Computed values

formula	space group	system	functional	result	lab value
trigonal CaCo₂O₆	P3̄1m, #162	+2.25% [112̄0] uniaxial strain	optB86b-vdW	density of states within about 0.2 eV of the Fermi level 0.546 states/eV per atom; spin polarisation near the Fermi level -92.10 %; largest spin moment on one atom 1.077 μB	-
GaAl2N3	P4/nmm	+2.4% biaxial strain in the (110) plane, other dimensions held	DFT-HSE06	calculated smallest direct gap 3.412 eV	GaAl2N3 (alloy, P63mc): band gap = 4.87 eV (film, optical transmittance and reflectance)